GGA-PBEsol gives Pr2Zr2O5S2 [I4/mmm] ((001) in-plane biaxial strain of -1.5%) a largest spin moment on one atom of 1.893 μB, an energy relative to the unstrained cell of 4.966 meV/atom and a mean in-plane stress, positive in tension of -2.988 GPa.
HSE gives lanthanum ruthenium iron oxide (LaRu2FeO6) [R3] ((0001) in-plane biaxial strain of -1.2%) (remark: doubtful) a largest spin moment on one atom of 4.110 μB.
r²SCAN+D3(BJ) gives C4H12CuN2O6 [C2/c] a largest spin moment on one atom of 0.677 μB.
DFT-LDA gives HfZrMoTiO8 [P222] (uniaxial strain ε = +1.6% along [010]) a largest spin moment on one atom of 0.916 μB.
GGA-PBEsol gives intermetallic UIrGa5 [P4/mmm] a largest spin moment on one atom of 1.578 μB.
HSE12 predicts that vanadium cadmium oxide (V4CdO10) [Amm2] (uniaxial strain ε = -0.75% along [001]) has a largest spin moment on one atom of 0.785 μB.
HSE predicts that CrFeIr2 [Pmmm] (+2% biaxial strain in the (001) plane) (remark: doubtful: the run may have ended in a false, metastable or unconverged electronic or spin state) has a largest spin moment on one atom of 3.478 μB.
DFT-LDA gives lithium barium chromium oxide (Li2BaCrO4) [I-42m] (↑↑↓↓) a largest spin moment on one atom of 1.527 μB and an energy relative to the parallel start of -1.197 meV per Cr atom.
HSE predicts that manganese ruthenium bromide (MnRuBr6) [C2/m] ((010) in-plane biaxial strain of -1.6%) has a largest spin moment on one atom of 4.513 μB.
DFT-LDA predicts that CsCrTe2 [R3m] (+1% biaxial strain in the (0001) plane) has a largest spin moment on one atom of 3.032 μB.
HSE predicts that lanthanum vanadium oxide (LaV2O6) [C2/m] (under biaxial strain of +3% in the (010) plane, other dimensions fixed) has a largest spin moment on one atom of 0.577 μB.
GGA-PBEsol gives strontium iron ruthenium oxide (SrFeRuO6) [P312] (remark: doubtful) a largest spin moment on one atom of 1.700 μB.
GAM predicts that AgNi2IO6 [R3] ((0001) in-plane biaxial strain of -2%) (remark: not the ground state) has a largest spin moment on one atom of 1.559 μB.
HSE predicts that GdOH [R-3m] (on the lattice of AcOH) has a largest spin moment on one atom of 6.856 μB.
r²SCAN predicts that Sr2VGeO6 [Fm-3m] ([001], [110] shear strain component = +0.75%) has a largest spin moment on one atom of 0.976 μB and an energy relative to the unstrained cell of -8.863 meV/atom.
r²SCAN predicts that sodium iron hydride (NaFeH3) [P63/mmc] (↑↑↓↓) (remark: doubtful: the result may have an error that comes from the set-up or the analysis) has a largest spin moment on one atom of 1.621 μB.
r²SCAN+rVV10 gives iron(III) antimonate (FeSbO4) [I41/a] (pressurized to 6 GPa) a largest spin moment on one atom of 3.970 μB.
HSE predicts that uranium gold antimonide (UAuSb2) [P4/nmm] ((001) in-plane biaxial strain of +2%) (remark: doubtful: the result may have an error that comes from the set-up or the analysis) has a largest spin moment on one atom of 2.272 μB.
BEEF-vdW predicts that LiMnPO [Pmma] has a largest spin moment on one atom of 2.704 μB.
AM05 gives zirconium vanadium oxide (ZrV2O6) [Cm] (all spins aligned parallel) a largest spin moment on one atom of 1.093 μB.
HSE predicts that LaCuNb2O7Cl [P4/mmm] has a largest spin moment on one atom of 0.766 μB.
HSE predicts that magnesium manganese molybdenum oxide (MgMnMo2O8) [P2] ((010) in-plane biaxial strain of -0.5%) has a largest spin moment on one atom of 4.535 μB, an energy relative to the unstrained cell of 0.528 meV/atom and a mean in-plane stress, positive in tension of -1.308 GPa.
GGA-PBEsol gives intermetallic Ce2PdIn8 [P4/mmm] (pressurized to 1 GPa) a largest spin moment on one atom of 0.477 μB.
HSE12 predicts that manganese niobate (MnNb2O6) [P42/mnm] (at the lattice parameters of CuNb2O6) has a largest spin moment on one atom of 4.380 μB.
GGA-PBEsol gives SrV2MoO8 [C2/m] (-1.5% biaxial strain in the (010) plane) a largest spin moment on one atom of 0.929 μB, an energy relative to the unstrained cell of 2.374 meV/atom and a mean in-plane stress, positive in tension of -1.520 GPa.
SOGGA11 gives CoC4N2H4Br2 [Cmmm] a largest spin moment on one atom of 0.893 μB.
In experiments on Fe3N (P6322), the ordered moment is 2.2 μB (powder, for Fe, 4.2 K, time-of-flight neutron diffraction). GGA-PBEsol gives triiron nitride (Fe3N) [P6322] (↑↑↓↓) a largest spin moment on one atom of 1.796 μB, an energy relative to the parallel start of 77.57 meV per Fe atom and a density of states within about 0.4 eV of the Fermi level of 1.185 states/eV per atom.
WC gives rubidium sodium manganese hydride (RbNaMnH6) [F-43m] a largest spin moment on one atom of 2.969 μB, a magnetocrystalline anisotropy (positive for an easy axis) of 0.000 meV/atom, a magnetocrystalline anisotropy per volume (positive for an easy axis) of 0.000 MJ/m³ and an orbital moment of the most magnetic element of 0.006 μB.
Experimentally, unstrained CrS (monoclinic, C2/c) has an ordered moment of 3.4 μB (for Cr, neutron diffraction). HSE12s predicts that NiAs-type chromium monosulfide (at the lattice parameters of NbS) has a largest spin moment on one atom of 3.844 μB.
HISS predicts that Ti2ZrMoSe8 [C2/m] (+1.5% biaxial strain in the (100) plane) has a largest spin moment on one atom of 1.958 μB.
HSE gives yttrium scandium titanium oxide (Y2ScTiO6) [R-3] a largest spin moment on one atom of 0.644 μB and a median energy of the optical transitions of 9.660 eV.
GGA-PBEsol gives manganese dichloride (MnCl2) [P4/nbm] (remark: doubtful: differences from other cells or methods may come from unequal k-meshes, smearings or other settings) a largest spin moment on one atom of 4.526 μB.